Calculated properties

crystal  space group  case  measured  functional  remark  result
(0001) Mn₂Ga₂Si surface  P-3m1  thickness t = 5.0 Å  -  r2SCAN meta-GGA  -  avg. NN distance rNN 2.534 Å; film thickness (nucleus to nucleus) 3.954 Å; shortest interatomic contact 2.488 Å
Rb₂TiCl₄Br₂  I4/mmm  -  -  DFT-LDA  doubtful: it includes the strain energy of another functional's geometry  ΔHf -1.93 eV/atom
ordered GeS₀.₅Se₀.₅  Pmc2₁  2D form, 4L  bulk GeS0.5Se0.5 (alloy, Pnma): smallest direct gap 1.38 eV (polarised absorption and photoreflectance)  rev-vdW-DF2  -  theoretical min. direct gap 0.927 eV
CaLa₃Te₄  Cmmm  neutral missing tellurium atom (next to 2 Ca and 4 La), supercell size: 32 atoms  -  GGA-PBEsol  -  density of states within about 0.4 eV of the Fermi energy 0.651 states/eV per atom
(101) TaV₄Mo₅ surface  P4/mmm  thickness t = 9.0 Å  -  r2SCAN+SOC  doubtful: it includes the strain energy of another functional's geometry  surface energy per unit area 3.13 J/m2
(001) scheelite-type LiScF₄ surface  -  thickness t = 7.5 Å  -  HSE06 hybrid DFT  -  E_vac − E_VBM 10.80 eV
(010) ordered BaSe₀.₅Te₀.₅ surface  Pmmn  thickness t = 10.2 Å  -  HSE06 hybrid DFT  -  surface energy per unit area 0.27 J/m2
Rb₃LaCl₆  R-3  neutral missing rubidium atom (site 2 of 2), supercell size: 30 atoms  -  GGA-PBEsol  doubtful  total spin magnetic moment of the cell 1 μB